First-principles data

compound & symmetry & case & theory & remark & result & experiment \\
\hline
monoclinic Ca$_{3}$MgZn$_{2}$N$_{2}$Bi$_{2}$ & Pm, monoclinic & - & r²SCAN+D4 & - & average DOS within approximately ±0.2 eV of the Fermi level 0.065 states/eV per atom & - \\
tetragonal Al$_{5}$Pt$_{4}$Ir & P4/mmm, tetragonal & fixed IrCo$_{4}$Al$_{5}$ cell & r²SCAN+rVV10 & - & average DOS within approximately ±0.2 eV of the Fermi level 0.281 states/eV per atom & - \\
antiperovskite InSc$_{3}$N & Pm-3m, cubic & pressurized to 6 GPa & r²SCAN-L & - & average DOS within approximately ±0.2 eV of the Fermi level 0.474 states/eV per atom & - \\
monoclinic Pt$_{2}$TaS$_{3}$Se$_{3}$ & Cm, monoclinic & - & mBEEF & - & average DOS within approximately ±0.2 eV of the Fermi level 0.472 states/eV per atom & - \\
cubic manganese monogermanide (MnGe) & P2$_{1}$3, cubic & - & HSE12s & - & average DOS within approximately ±0.2 eV of the Fermi level 0.470 states/eV per atom; degree of spin polarisation around E$_{F}$ -40.96 %; largest atomic spin magnetic moment 3.584 μ_B & ordered moment 1.81 μB (B20, for Mn, neutron powder diffraction) \\
TiPt3 & Pmmn & on the lattice of TiAu3 & GGA-PBEsol & doubtful: the average over energy may be far from the value at the Fermi level itself, and can even change the other way & average DOS within approximately ±0.2 eV of the Fermi level 0.536 states/eV per atom & - \\
tetragonal NiBa$_{2}$P$_{2}$ & I4/mmm, tetragonal & - & GGA-PBEsol & - & average DOS within approximately ±0.2 eV of the Fermi level 0.858 states/eV per atom; degree of spin polarisation around E$_{F}$ -14.40 %; largest atomic spin magnetic moment 0.451 μ_B & - \\
TiSn2Te6 & R-3 & - & rev-vdW-DF2 & - & average DOS within approximately ±0.2 eV of the Fermi level 0.738 states/eV per atom & - \\
CSi3 & P-4m2 & - & r²SCAN & - & average DOS within approximately ±0.2 eV of the Fermi level 0.084 states/eV per atom; arithmetic mean of the Voigt and Reuss shear moduli 97.11 GPa; isotropic Young's modulus in the Voigt–Reuss–Hill (VRH) scheme 234.1 GPa; c$_{11}$ 235.5 GPa; c$_{12}$ 66.56 GPa; c$_{13}$ 82.49 GPa & - \\
Co3Si & Pm-3m & - & HSE & - & average DOS within approximately ±0.2 eV of the Fermi level 0.274 states/eV per atom; degree of spin polarisation around E$_{F}$ -5.82 %; arithmetic mean of the Voigt and Reuss shear moduli 82.80 GPa; isotropic Young's modulus in the Voigt–Reuss–Hill (VRH) scheme 214.5 GPa; c$_{11}$ 227.8 GPa; c$_{12}$ 148.3 GPa & - \\
FePtGa2 & P4/mmm & on the lattice of FeNiGa2 & v2-sregTM & - & average DOS within approximately ±0.2 eV of the Fermi level 0.304 states/eV per atom; mean Fermi velocity ⟨v$_{F}$⟩ 4.125 10⁵ m/s; largest atomic spin magnetic moment 0.001 μ_B & - \\
φ-In$_{2}$Ag & I4/mcm, tetragonal & uniaxially strained by -1.5% along [001] & r²SCAN+SOC & - & average DOS within approximately ±0.2 eV of the Fermi level 0.387 states/eV per atom & - \\
L12 LaPd3 & Pm-3m & - & SCAN & - & average DOS within approximately ±0.2 eV of the Fermi level 0.231 states/eV per atom; mean Fermi velocity ⟨v$_{F}$⟩ 7.866 10⁵ m/s & - \\
monoclinic NiPdZr$_{2}$Si$_{4}$ & Pm, monoclinic & - & DFT-LDA & - & average DOS within approximately ±0.2 eV of the Fermi level 0.560 states/eV per atom & - \\
Sn4HgSe5 & I4/m & - & MS0 & - & average DOS within approximately ±0.2 eV of the Fermi level 0.294 states/eV per atom & - \\
Ni3Co3Ga2 & Pmmm & +1.2% biaxial strain in the (001) plane & GGA-PBEsol & - & average DOS within approximately ±0.2 eV of the Fermi level 1.104 states/eV per atom; degree of spin polarisation around E$_{F}$ -73.52 %; largest atomic spin magnetic moment 1.457 μ_B; strain energy 1.842 meV atom⁻¹; average of the two in-plane principal stresses (tension taken as positive) 2.121 GPa & - \\